First-principles data

CdSc2SnO6 [R3], -0.5% uniaxial strain along [0001] by GGA-PBEsol -> V/N 12 Å^3/atom
Mn2P2O7 [No. 14] by r²SCAN -> formation energy -2.4 eV atom⁻¹
chalcopyrite CdGeAs2 by r²SCAN (remark: doubtful: the gap is so narrow that the bands may be crossed or inverted) -> computed Eg^dir 0.105 eV; vs experiment: band gap 0.53 eV
Bi6O8S [No. 148], at a pressure of 5 GPa by GGA-PBEsol -> V/N 16 Å^3/atom
Y4Sb3Se [No. 25] by WC (remark: doubtful: it includes the strain energy of another functional's geometry) -> formation energy -1.3 eV atom⁻¹
CuCo4Sc5 [No. 123] by SevenNet-0 (machine-learned potential) -> lowest zone-centre optic mode frequency (negative when imaginary) 51.08 1/cm
RuNiSmGe2 [No. 119] by GGA-PBEsol -> incompressibility 116 GPa
Pd12MnHf3 [No. 123], +1.5% [001]/[110] shear strain by HISS -> computed energy band gap 0.0 eV
Mg3NbAu4 [P4/mmm], +2% biaxial strain in the (001) plane by r²SCAN -> V/N 18 Å^3/atom
Zn4Sc3 [No. 139] by GGA-PBEsol -> formation energy -0.2 eV atom⁻¹
Ga4Tl4SeSTe6 [No. 6] by r²SCAN (remark: doubtful: it includes the strain energy of another functional's geometry) -> formation energy -0.3 eV atom⁻¹
C4H2N2O4 [No. 14], at a pressure of 6 GPa by r2SCAN+D3(BJ)-ATM -> V/N 8 Å^3/atom; vs experiment: C4H2N2O4 (P21/c) at ambient pressure: volume 10.12 Å³/atom (293 K, diffraction)